Cu₃Ir₂Ti₄ (P3̄m1, trigonal) / r²SCAN / nearest-neighbour Cu–Cu distance 2.53 angstrom / nearest-neighbour Ti–Ir distance 2.58 angstrom / nearest-neighbour Ti–Cu distance 2.64 angstrom / nearest-neighbour Ti–Ti distance 2.66 angstrom
Al₃Ag₅ (P1̄, triclinic) / r²SCAN / ρ × λ (worst axis) 14.1 ×10⁻¹⁶ Ω m²
FeNb₂Si₂ (C2/m, monoclinic) / r²SCAN / bulk modulus K 190 GPa
Rb4Mn3SnCl12 (Im-3m) / r2SCAN+U+rVV10 / magnetic moment per atom 0.00 μB/atom
Cm₂Br₅ (P2₁/m, monoclinic) / r2SCAN+rVV10 / hole DOS mass mdh 2.9 m0 / valence-band effective DOS at 300 K 1.2e+20 cm^-3 / separation of the two highest valence bands in the VBM spin channel 0.03 eV
Cu3GeO4 (I-42m) / r2SCAN+U / lightness (L*) 37 / CIELAB a* -6 / color parameter b* -1 / CIELAB chroma 6
Au₅Rh₂Ba₁₂ (C2/m, monoclinic) / r²SCAN / theoretical energy gap including spin-orbit interaction 0.00 eV
ZnCa₂O₃ (Cmc2₁, orthorhombic) / r²SCAN / bulk/shear modulus ratio 3.12 / longitudinal sound velocity vL 6.30 km/s / transverse sound velocity 2.98 km/s / average sound velocity 3.36 km/s / θD 408 K / κph,min 1.1 W/m-K
NaFe2Mo3O12 (P-1) / r2SCAN+U / CBM effective mass 12.00 m0
C₆H₉Cl₃O (P2₁/c, monoclinic) / r2SCAN+rVV10 / cell volume per atom 11.3 Å³/atom; vs experimental value: volume = 12.29 Å³/atom (178 K, diffraction)
Hg₄SrF₁₀ (I4/m, tetragonal) / r2SCAN shifted to the HSE06 gap / n∞ 1.70 / ε∞ 2.90 / index of refraction n for 589 nm light 1.73 / long-wavelength Δn 0.000 / birefringence (λ = 589 nm) 0.000 / Abbe value 34
Cu₄PdCa (P6̄m2, hexagonal) / r²SCAN / ρ × λ (worst axis) 13.9 ×10⁻¹⁶ Ω m²
Cu₂LiNaI₄ (I4̄2m, tetragonal) / r2SCAN+rVV10 / valence-band separation Ev1 − Ev2 0.00 eV
MnCrTi3(PO4)6 (P1) / r2SCAN+U / me* (12° from [001]) 7.1 m0 / me* at 7° from [11̄0] 18 m0 / me* at 10° from [111] 43 m0
Al₆Ga₅Zn (C2/m, monoclinic) / r²SCAN / elastic modulus c44 20.8 GPa / elastic modulus c55 16.3 GPa / elastic modulus c66 13.0 GPa / elastic modulus c15 -0.7 GPa / elastic modulus c25 0.3 GPa / elastic modulus c35 -0.1 GPa
Y6GaAs2Se3 (C2/m) / r²SCAN / bare Drude plasma energy 3.09 eV / minimum principal-axis bare plasma energy ħω_p,min 2.87 eV / lowest plasmon excitation energy 16.11 eV / percentage of solar radiation absorbed by an opaque slab 62 % / visible light transmission (VLT) through a 10 nm film 55 % / width of the hyperbolic region 0.00 eV
In₂Ag₂MgBa (P3̄m1, trigonal) / r²SCAN / bulk modulus K 47 GPa
Al₂₄Pt₉La₄ (P1̄, triclinic) / r²SCAN / ωp 3.04 eV / rms electron group velocity at EF 5.72 ×10⁵ m/s / bulk resistivity × electron mean free path 32.5 ×10⁻¹⁶ Ω m² / min. plasma freq. 1.84 eV / largest intraband plasma frequency 3.53 eV / electrical resistivity times electron mean free path (ρ·λ) for transport along the best axis 24.8 ×10⁻¹⁶ Ω m²
BaSrGaAl (Amm2) / r²SCAN / cell volume per atom 35.0 Å³/atom
WTlCsS₄ (P2₁/m, monoclinic) / r2SCAN+rVV10 / cell volume per atom 30.2 Å³/atom
GaInBa₃Ge₂ (Imm2, orthorhombic) / r²SCAN / ρ × λ (worst axis) 394 ×10⁻¹⁶ Ω m²
PaBiNaS₄ (Imma, orthorhombic) / r2SCAN+rVV10 / magnitude of the Pa spin magnetic moment with spin-orbit coupling 0.83 Bohr magnetons
AuCaBa (Pbca, orthorhombic) / r²SCAN / DOS at the Fermi level (SOC included) 0.79 per eV per atom
PdCoO₂ delafossite / r2SCAN+U / ωp 3.89 eV / rms electron group velocity at EF 7.20 ×10⁵ m/s / bulk resistivity × electron mean free path 23.4 ×10⁻¹⁶ Ω m² / min. plasma freq. 0.40 eV / largest intraband plasma frequency 4.76 eV / electrical resistivity times electron mean free path (ρ·λ) for transport along the best axis 15.6 ×10⁻¹⁶ Ω m²; vs experimental value: plasma energy = 0.285 eV (along c, at room temperature, from a fit to reflectance spectra, on a single crystal)